Simulation summary

crystal	space group	theory	cell volume per atom [Å³/atom]	experiment
Rb2ReBr5F	I4mm	r²SCAN+rVV10	30	-
Mo2TbSbO9	C2/c	DFT-r2SCAN	16	-
MgNiMnO9P2	Pnma	r²SCAN+U	11	-
Sn5Au3Sb	P2/m	DFT-r2SCAN	26	-
Cu3Mn3Te2O16	Cm	r²SCAN+U	11	-
C28H26N4O6	P-1	r²SCAN+rVV10	10	-
PtU2Si2	C2/m	DFT-r2SCAN	19	-
CsCl-type ZnSm	-	DFT-r2SCAN	24	volume = 23.76 Å³/atom (diffraction)
SnIn2Pt2IrY3	Amm2	DFT-r2SCAN	22	-
HfZr2PtAu2Al3	Amm2	DFT-r2SCAN	18	-
NpK3S4	P2/c	r²SCAN+rVV10	28	-
SnDyF7	P21	DFT-r2SCAN	15	-
BePa2Si3	Pmm2	DFT-r2SCAN	18	-
AlIrPa	P-62m	DFT-r2SCAN	19	-
Rb2KInBr6	P21/c	r²SCAN+rVV10	35	-
KRbSiSe3	C2/m	r²SCAN+rVV10	32	-
Fe3Si	Pm-3n	DFT-r2SCAN	12	Fe3Si (Fm-3m): volume = 11.34 Å³/atom (diffraction)
Cu2SO4	C2/c	DFT-r2SCAN	13	-
AuSiF6	P-1	DFT-r2SCAN	13	-
La2GeBr2	P-3m1	r²SCAN+rVV10	33	-
Ba2Ni3Fe8Sb2O22	C2/m	r²SCAN+U	12	-
Sc3MnC3	Cmcm	DFT-r2SCAN	13	-
C5H5NS	P21/c	r²SCAN+rVV10	10	volume = 11.14 Å³/atom (223 K, diffraction)
CuY3S	Pnma	DFT-r2SCAN	24	-